Calculated properties

Sc3AuGa3Ge2 (scandium gold gallium germanide) in P-62m, No. 189
functional: GGA-PBEsol
bulk modulus B0: 95 GPa

HfTa2C (hafnium tantalum carbide) in Cmcm, No. 63
functional: LAK
density of states N(E) averaged over approximately EF ± 0.4 eV: 0.424 states/eV per atom

HfZrSnS6 in R-3, on the lattice of HfZrSnSe6
functional: SOGGA11
calculated band gap: 0.74 eV

intermetallic Fe8Au in Immm, No. 71, ferromagnetic order
functional: MS-PBEl
density of states N(E) averaged over approximately EF ± 0.4 eV: 0.719 states/eV per atom
spin polarisation in the vicinity of the Fermi level: -31.91 %
max. atomic spin moment ms: 2.609 Bohr magnetons

intermetallic EuAu in Cmcm, No. 63
functional: r²SCAN
magnetization M: 3.64 μB per atom

Al1 As4 B3 in R3m, No. 160
functional: GGA-PBEsol
ΔEf: 0.04 eV per atom

intermetallic LaGa2 in P6/mmm, No. 191, +1% uniaxial deformation along [1-100]
functional: r²SCAN
cell length a: 4.325 Å
lattice constant c: 4.483 Å
mass density: 6.403 g/cm³
mean nearest-neighbour distance: 2.771 Å
d_min(Ga–first shell): 2.485 Å
first-shell Ga bond distance (max.): 2.498 Å
expt.: unstrained LaGa2 (AlB2 type, P6/mmm): a = 4.32, c = 4.416 Å

ScRhGe (scandium rhodium germanide) in P-62m, No. 189
functional: HISS
calculated band gap: 0.00 eV

Sr2FeWO6 in Fm-3m, spins alternating (001) planes
functional: GGA-PBEsol
average volume per atom: 11.8 Å^3/atom
expt.: Sr2FeWO6 (P21/c): volume 12.57 Å³/atom (diffraction)

MgVRh2 in Fm-3m
functional: r²SCAN
calculated band gap: 0.00 eV

I1 Nd1 O1 in P4/nmm, No. 129
functional: rVV10+SOC
max. atomic spin moment ms: 2.862 Bohr magnetons
largest single-atom μ_orb (magnitude): 2.342 Bohr magnetons

CdSn2ZnO4 (cadmium tin zinc oxide) in Imm2, No. 44
functional: rev-vdW-DF2
calculated band gap: 0.96 eV